First-principles data

At the GGA-PBEsol level, LiCo3C in Pm-3m, cubic (on the lattice of ScCo3C) shows a magnetic moment of 0.42 μB per atom.

At the r²SCAN level, wurtzite ZnS in P63mc, hexagonal (started as wurtzite) shows an energy relative to the Cm structure of 1.37 meV/atom.

At the WC level, MoAl2 in I4/mmm shows a volume of 15.2 Å³ per atom.

At the GGA-PBEsol level, Hf2WC3 in I4/mmm, tetragonal shows a density of states within about 0.2 eV of the Fermi level of 0.344 states/eV per atom.

According to GW (G0W0@PBE), ZnO has a theoretical smallest direct gap of 1.866 eV. When ZnO (P63mc) is measured, the band gap is 3.4 eV.

According to GGA-PBE, MnFeCo2Ni4 in Pmm2 (-0.5% biaxial strain in the (010) plane) has a longest distance from Fe to its first shell of neighbours of 2.518 Å and a strain normal to the (010) plane of 0.596 %.

According to r²SCAN, BaSr2Mn2O7 in I4/mmm, tetragonal has a largest spin moment on one atom of 2.860 μB.

At the GGA-PBEsol level, titanite-type MnSi2O5 (spins alternating (001) planes) shows a volume of 9.8 Å³ per atom.

According to MACE-MPA-0 (machine-learned potential), TiIrCo2 in P4/mmm, tetragonal has a bulk modulus of 208 GPa.

At the r²SCAN level, vacancy-ordered double perovskite Cs2SnCl6 (+2.4% biaxial strain in the (001) plane) shows a density of 3.360 g/cm³, a mean distance to the nearest neighbour of 2.735 Å, a shortest distance from Cs to its first shell of neighbours of 3.716 Å, a longest distance from Cs to its first shell of neighbours of 3.797 Å and a strain normal to the (001) plane of -2.254 %.

At the r²SCAN level, Mn6SiSnC2 in P4/mmm shows a magnetic moment of 1.52 μB per atom.

According to PET-OMAD-S (machine-learned potential), a nanosheet of GeSe (+3% biaxial strain in its plane) (remark: without LO-TO splitting) has a highest zone-center phonon of 239 cm⁻¹.